First-principles data

Ge₂BiScS₅ in P3m1, #156
functional: GW (G0W0@PBE)
theoretical Eg: 1.19 eV

Mo6Cu7 in R-3m, +3% biaxial strain in the (0001) plane
functional: LDA (VWN)
theoretical Eg: 0.00 eV

HfZr₃O₈ in Amm2, #38
functional: r2SCAN
theoretical Eg: 4.65 eV

SnSiGe₂O₈ in P2/m, #10, [001], [010] shear strain component = +2.25%
functional: r²SCAN+D3(BJ)
theoretical Eg: 2.07 eV

LuAgZnP₂ in P3m1, #156
functional: LDA
theoretical Eg: 0.26 eV

Ga₂PAs in P3m1, #156
functional: GW (G0W0@LDA)
theoretical Eg: 1.40 eV
observed: Ga2PAs (alloy, F-43m): band gap = 2.0 eV (300 K)

AlN in F-43m, #216, under 3 GPa pressure
functional: PBEsol
theoretical Eg: 3.18 eV
observed: AlN (zincblende, F-43m) at ambient pressure: band gap = 5.34 eV

TaWMo₂Se₈ in Pmm2, #25, (010) in-plane biaxial strain of +3%
functional: PBE
theoretical Eg: 0.00 eV

Sr₂ScSbO₆ in I4/m, #87
functional: PBE
theoretical Eg: 3.44 eV

Li₄CoZnIn₂ in R3m, #160
functional: r²SCAN+rVV10
theoretical Eg: 0.00 eV

GeSe, two-dimensional crystal
functional: HSE06@PBE
theoretical Eg: 1.22 eV

Hf₄SSe₇ in Cm, #8
functional: PBE
theoretical Eg: 0.29 eV

NaCuI2 in P4/mmm
functional: PBE
theoretical Eg: 0.00 eV

W₂MoO₉ in Cmmm, #65, [001], [010] shear strain component = +0.75%
functional: PBEsol
theoretical Eg: 0.24 eV

Rb₄Si₂GeCS₂ in Cm, #8
functional: HSE06@PBE
theoretical Eg: 1.63 eV

Zr₆NiTe₂ in P-62m, #189, +3.6% equibiaxial strain in (0001), other strain components zero
functional: LAK
theoretical Eg: 0.00 eV

spinel MgGa₂O₄ in Fd-3m, #227, (001) in-plane biaxial strain of +3%
functional: GLLB-SC
theoretical Eg: 6.03 eV

IrMoO₅ in Amm2, #38, -2.4% equibiaxial strain in (001), other strain components zero
functional: PBEsol
theoretical Eg: 0.00 eV

CoNiO₃ in R-3, #148
functional: PBE+U
theoretical Eg: 0.73 eV

cubic Laves phase CaAl₂, (001) in-plane biaxial strain of +3%
functional: r2SCAN
theoretical Eg: 0.00 eV

1T-SnSe2 in P-3m1
functional: GW (G0W0@PBE)
theoretical Eg: 0.73 eV
observed: band gap = 1.02 eV

Pb₄SeS₃ in Pm-3m, #221, (001) in-plane biaxial strain of -1.2%
functional: PBE
theoretical Eg: 0.33 eV

Ti₂SiTe₆ in C2/m, #12
functional: LDA
theoretical Eg: 0.00 eV

Ge₄SnC₃ in P3m1, #156, (0001) in-plane biaxial strain of +1.5%
functional: r2SCAN
theoretical Eg: 0.00 eV

MgCdZn2S4 in P3m1
functional: HSE06
theoretical Eg: 2.65 eV

GeC in P6₃mc, #186, lattice parameters set to SiC values
functional: HSE06@PBE
theoretical Eg: 3.18 eV

Ag₃Co₃Sn₂ in R-3m, #166
functional: PBE
theoretical Eg: 0.00 eV

Ti₃Ta₂Al₁₁ in P4mm, #99, uniaxially strained by +1.2% along [100]
functional: PBEsol
theoretical Eg: 0.00 eV

Al₄SbAs₃ in P-43m, #215, +1.5% equibiaxial strain in (001), other strain components zero
functional: r2SCAN
theoretical Eg: 1.04 eV

TiTaMo2 in Imm2, +1% biaxial strain in the (100) plane
functional: PBEsol
theoretical Eg: 0.00 eV

In5P4As in Imm2
functional: HSE06@PBE
theoretical Eg: 0.83 eV

AlBNP in P3m1, +1% biaxial strain in the (0001) plane
functional: GW (G0W0@PBE)
theoretical Eg: 2.22 eV